Computed values

1. stibivanite (VSb2O5) in C2/c: r²SCAN+U volume 15.1 Å³ per atom [measured: volume 14.76 Å³/atom (diffraction)]
2. ZnCuScP2 in P-3m1, trigonal: r2SCAN volume 16.4 Å³ per atom
3. FeTiO3 in P1: r²SCAN+U volume 10.6 Å³ per atom [measured: FeTiO3 (R-3): volume 10.53 Å³/atom (diffraction)]
4. VGa4LiO8 in C2/m, monoclinic: r²SCAN+U volume 9.9 Å³ per atom
5. MnBF6 in P-1, triclinic: r²SCAN+U+rVV10 volume 11.7 Å³ per atom
6. Lu2CI2 in P-4m2, tetragonal: r²SCAN+rVV10 volume 26.6 Å³ per atom
7. Mg4KSb3 in P4/mmm, tetragonal: PBE volume 31.1 Å³ per atom
8. SnY3 in P63/mmc, hexagonal: PBE volume 28.5 Å³ per atom
9. Nb3LaO6 in Immm, orthorhombic: r2SCAN volume 12.8 Å³ per atom
10. IrTe3 in R-3c: r2SCAN volume 25.2 Å³ per atom
11. VCdCs2F6 in Fm-3m, cubic: r²SCAN+U volume 16.7 Å³ per atom
12. Pt9Ca2B5 in Cm, monoclinic: r2SCAN volume 15.3 Å³ per atom
13. K2InH2(BH4) in P21/c: r²SCANh volume 16.8 Å³ per atom
14. MnCu3Te4 in P-43m, cubic: r2SCAN volume 24.9 Å³ per atom
15. BeP2N4 in P21/m: PBE volume 9.6 Å³ per atom
16. GdTa3O2N4 in Amm2: PBE volume 13.9 Å³ per atom
17. lithiated spinel lithium manganese(III) oxide: r²SCAN+U volume 9.2 Å³ per atom [measured: volume 9.22 Å³/atom (diffraction)]
18. CrLuB4 in Cmmm, orthorhombic: PBEsol volume 9.2 Å³ per atom
19. Cs2ZrO3 in Cmcm: r2SCAN volume 21.8 Å³ per atom
20. GeI3Cl in R3m, rhombohedral: r²SCAN+rVV10 volume 42.0 Å³ per atom
21. Au2Ag3Mg in R32, rhombohedral: r2SCAN volume 17.4 Å³ per atom
22. MgFe3Ni3P4 in P-6m2: r2SCAN volume 11.9 Å³ per atom
23. CaNi2O5 in P-1: r²SCAN+U volume 11.1 Å³ per atom
24. NaPF6 in I4/m: r2SCAN volume 14.1 Å³ per atom [measured: NaPF6 (Fm-3m): volume 13.79 Å³/atom (diffraction)]